DFT results

Ba$_2$CdF$_2$Te$_2$ (P$\bar{4}$m2) / DFT-r2SCAN / mean atomic volume 28.6 Å3/atom
HgTe (F-43m), at 1 GPa / WC / mean atomic volume 34.1 Å3/atom [experiment: HgTe (F-43m) at ambient pressure: volume = 33.50 Å³/atom (diffraction)]
CsHPo (Amm2) / DFT-PBEsol / mean atomic volume 35.5 Å3/atom
TaNbAgNi (P4mm) / DFT-r2SCAN / mean atomic volume 16.0 Å3/atom
Ga2SSeTe (Cm) / DFT-r2SCAN / mean atomic volume 26.7 Å3/atom
TaV$_2$ (Cmcm) / DFT-r2SCAN / mean atomic volume 14.9 Å3/atom [experiment: TaV2 (Fd-3m): volume = 15.29 Å³/atom (diffraction)]
Pt2Ni2CuRu3 (Fmmm), -1% biaxial strain in the (001) plane / DFT-HSE06 / mean atomic volume 12.8 Å3/atom
Ca$_2$CuO$_3$ (Immm), -2% uniaxial strain along [100] / DFT-HSE06 / mean atomic volume 12.3 Å3/atom [experiment: unstrained Ca2CuO3 (Immm): volume = 12.56 Å³/atom (diffraction)]
HfP$_2$V$_3$ (I4mm), +1.5% biaxial strain in the (110) plane / DFT-HSE06 / mean atomic volume 14.1 Å3/atom
Ba3ZnN2O (P4/mmm) / DFT (LDA) / mean atomic volume 20.7 Å3/atom
MgZn2Se2Te (Imm2) / DFT-r2SCAN / mean atomic volume 25.9 Å3/atom
CGe$_3$Si$_2$ (P3m1), +0.8% biaxial strain in the (11-20) plane / DFT-r2SCAN / mean atomic volume 18.4 Å3/atom
CaO$_4$W (I4$_1$/a), at 3 GPa / PET-OMat-S (machine-learned potential) / mean atomic volume 13.1 Å3/atom [experiment: CaO4W (I41/a) at ambient pressure: volume = 13.04 Å³/atom (298 K, diffraction)]
HSTb (P4/nmm) / DFT-r2SCAN / mean atomic volume 15.5 Å3/atom
PdPtSTe$_3$ (P3m1) / rVV10 / mean atomic volume 24.1 Å3/atom
LiMgPdSn-type AlCoMnNi / r2SCAN+rVV10 / mean atomic volume 11.7 Å3/atom
AsCsF$_4$ (C2) / SevenNet-l3i5+D3(BJ) (machine-learned potential) / mean atomic volume 21.4 Å3/atom [experiment: AsCsF4 (P21): volume = 21.10 Å³/atom (diffraction)]
AlO$_4$Ta (I4$_1$md) / PET-OMAD-S (machine-learned potential) / mean atomic volume 10.3 Å3/atom [experiment: AlO4Ta (C2/m): volume = 11.73 Å³/atom (diffraction)]
LiBiTe2 (R-3m) / DFT-PBEsol / mean atomic volume 28.4 Å3/atom
Cu$_4$SSe$_7$Sn$_2$Zn$_2$ (P1), at 4.5 GPa / DFT-r2SCAN / mean atomic volume 21.4 Å3/atom
Ba2Ac2O4IBr (Amm2) / BEEF-vdW / mean atomic volume 27.6 Å3/atom
moncheite (PtTe$_2$), -1.6% biaxial strain in the (0001) plane / DFT-HSE06 / mean atomic volume 25.6 Å3/atom [experiment: unstrained PtTe2 (P-3m1): volume = 24.43 Å³/atom (diffraction)]
Cu$_3$In$_2$Sc$_2$ (R$\bar{3}$m) / DFT-HSE06 / mean atomic volume 18.7 Å3/atom
Hg$_3$Se$_2$Te (Imm2) / DFT-PBEsol / mean atomic volume 30.6 Å3/atom
BeLiN (P6$_3$/mmc) / PET-OMat-S (machine-learned potential) / mean atomic volume 7.8 Å3/atom [experiment: BeLiN (P21/c): volume = 8.58 Å³/atom (diffraction)]
NbNi$_3$ (Pmmn) / r2SCAN+SOC / mean atomic volume 12.0 Å3/atom [experiment: volume = 12.44 Å³/atom (diffraction)]
CdI$_4$Li$_2$ (P$\bar{4}$2m) / r2SCAN+D3(BJ)-ATM / mean atomic volume 36.0 Å3/atom
GaIn$_3$S$_3$Te (Pm), +1% biaxial strain in the (001) plane / DFT (LDA) (remark: doubtful: it relaxed to a cell whose proportions differ from the given one's by over 8%) / mean atomic volume 23.9 Å3/atom
wurtzite BP (P63mc) / MS2 / mean atomic volume 11.6 Å3/atom [experiment: BP (F-43m): volume = 11.68 Å³/atom (diffraction)]
Ga$_5$InSb$_6$ (R3) / DFT-PBEsol / mean atomic volume 29.5 Å3/atom
Ge7S5Se2 (R-3m) / B3LYP+SOC / mean atomic volume 22.0 Å3/atom
AlGaRu (Cmcm) / DFT-PBEsol / mean atomic volume 13.7 Å3/atom